First-principles data

PET-OMat-S (machine-learned potential) predicts that dicobalt silicide (Co₂Si) in Fm3̄m ((001) in-plane biaxial strain of +1%) has a cell volume per atom of 12.4 A^3/atom. In the lab, unstrained Co2Si (Pnma) shows a volume of 10.89 Å³/atom (diffraction).